{"compound": "AgMg2GaTe4", "space_group": "I-42m", "method": "HSE06", "theoretical electronic band gap [eV]": 2.2}
{"compound": "NdZnAsO", "space_group": "P4/nmm", "method": "HSE06", "remark": "4f levels left out", "theoretical electronic band gap [eV]": 1.6, "observed": "band gap 1.9 eV (optical)"}
{"compound": "TiWC2", "space_group": "R3m", "method": "RPA on RPBE's orbitals, for r2SCAN's lowest face", "γ_RPA [J/m^2]": 3.35}
{"compound": "W4Pt2C3", "space_group": "P63/mmc", "method": "r2SCAN", "crystallographic density Dx [g/cm³]": 17.59, "E_hull (compound itself excluded from the hull) [meV atom⁻¹]": 140, "crystal binding energy relative to isolated atoms [eV atom⁻¹]": 7.44, "total density of states (TDOS) at EF [per eV per atom]": 0.41}